DFT results

metathesis reaction ReCl₅ + BH₃ → ReHCl₄ + BH₂Cl in the gas phase by ωB97X-D3(BJ) -> Re-H distance (new bond in the first product) 1.63 Å, Re-H Mayer bond order (new bond in the first product) 0.94, Hirshfeld charge on the Re in the first product 0.43 e
corundum (Al₂O₃), platinum-for-aluminum substitution (PtAl), charge 0, spin 1/2, about C1 symmetry, nucleus: Pt with 6 O at 2.00 to 2.19 Å, part of the defect and with the most spin by r2SCAN on HSE06 geometries (remark: transition-metal guests' couplings missed their lab check; much of the isotropic part may be the PAW potential's error; the orbital term is left out, and may be large; in a test radical the isotropic part was over 25% off the all-electron value) -> isotropic ¹⁹⁵Pt hyperfine coupling a -373 MHz
(001)-oriented polar orthorhombic Hf₀.₅Zr₀.₅O₂ (space group Pca2_1) between short-circuited (110)-oriented molybdenum electrodes, 8 cation planes thick, ordered alloy, bcc Mo strained to fit the film, abrupt single-domain model, polarization counted from cubic fluorite, with Sc in place of all the outermost cations and 1/2 O removed for each outermost cation at its top interface, polarized toward the top interface by RPBE on r2SCAN+rVV10 geometries (remark: the same calculation in HSE06 missed its lab check; the film became distorted at an interface) -> electron barrier (interface that the polarization points away from) 1.31 eV, electron barrier (interface that the polarization points toward) 0.70 eV, hole barrier (interface that the polarization points away from) 2.82 eV, hole barrier (interface that the polarization points toward) 3.44 eV
hexagonal Re (P6₃/mmc), freestanding 1.9-nm-thick (101̄1)-oriented thin film, 18 atomic layers, both faces Re-terminated and cut 0.35 Å above the next layer by RPBE on rescaled r2SCAN geometries (remark: this method missed its lab check on elements' work functions) -> work function 4.79 eV
anosovite-type Ta₃N₅, iridium-for-tantalum substitution (IrTa), on the 8f site with 6 N neighbours at a mean 2.09 Å by r2SCAN with HSE06 band edges (remark: spin-orbit coupling matters here, and is left out; less sure for a partly filled d or f shell; a charge may not be stable) -> transition level above valence band (+5/+4) 0.50 eV, transition level below conduction band (+5/+4) 1.77 eV, transition level above valence band (+4/+3) 0.69 eV, transition level below conduction band (+4/+3) 1.58 eV, transition level above valence band (+1/0) 0.93 eV, transition level below conduction band (+1/0) 1.34 eV
(0001)-oriented wurtzite Al₀.₆₇Sc₀.₃₃N between shorted (110)-oriented molybdenum electrodes, 8 cation planes thick, ordered alloy with zigzag chains of the rarer cation, bcc Mo strained to fit the film, single domain, with Mg in place of all the outermost cations at its top interface, polarized away from the top interface, planes counted from the interface that the polarization points away from by r2SCAN+rVV10 (remark: not checked against measurements) -> out-of-plane polar cation-anion offset in cation plane 7 0.49 Å, out-of-plane polar cation-anion offset in cation plane 8 0.52 Å
non-crystalline HfO₂ layer over a non-crystalline InGa₃Zn₂O₈ underlayer, added F atom (bonded to 3 Hf at 2.20 to 2.31 Å; 2.1 Å into the amorphous HfO2 from the interface) at an O vacancy with added 2 F (charge +2; 1.5 Å into the amorphous HfO2 from the interface) in a stack by r2SCAN ΔSCF on HSE06 geometries (remark: atoms' shifts narrowly missed their lab check; one small model of the interface; includes a wider rearrangement of the stack) -> core-level F 1s binding energy (on a scale that puts the mean O 1s line of the amorphous HfO2 at 531 eV, calibrated to one measured line of each element) 686.77 eV
wurtzite GaN, defect pair of a tin-for-gallium substitution and a boron-for-gallium substitution (SnGa–BGa), charge +1, C1 symmetry, atom: the defect's B, with 4 N as neighbours by DFT (r2SCAN) -> on-site force constant (stiffest axis, with all other atoms held) 17.6 eV/Å², on-site force constant (middle axis, with all other atoms held) 15.6 eV/Å², on-site force constant (softest axis, with all other atoms held) 14.2 eV/Å²
tetragonal SnO₂ (P4₂/mnm), rutile-type structure by DFT-PBEsol -> lattice constant a 4.769 Å, lattice constant c 3.211 Å [experiment: a = 4.72, c = 3.18 Å (powder, room-temperature XRD)]
LaCl₃(101̄0), reaction La(acnac)3* → La vacancy + La(acnac)3(g) (acnac = 4-iminopent-2-en-2-olate) at a top La atom (originally bonded to 8 Cl), 1.96 nm² cell by RPBE//r2SCAN+rVV10 (remark: not checked against measurements; a state may be metastable) -> desorption energy of the etch product 0.41 eV
Cu(P(CH3)3)(acac) adsorbed on Al-terminated θ-CuAl2(001) precovered with 21.9 Cu per nm², 1.83 nm² cell, acac: acetylacetonate by rev-vdW-DF2 (remark: the surface itself rearranges; a bond is so stretched that an adsorbate may be little more than its pieces; the layer rearranges into a lower form than its reference; an adsorbed state may be short-lived; it may split as it lands; the layer is metastable) -> net Bader charge on the adsorbate -0.29 e, work function change on adsorption -1.00 eV, highest harmonic wavenumber of the adsorbate 3053 cm-1
the aqueous cleavage of the Si-O bond of Si(OSiH3)(OH)2-OSiH3 (a cluster model of SiO2) by HF2⁻, no further explicit waters, etchant at 1 mol/L, associative path by LC-ωPBE-D3(BJ)/SMD//B3LYP-D4 (remark: this method missed its lab check; with so few waters the barrier may be far off) -> Gibbs energy barrier at 25 °C (largest rise from the reactants or any minimum reached first) 41.3 kJ/mol, log10 of the Eyring rate per bond in s⁻¹ (25 °C, 1 mol/L of etchant) 5.6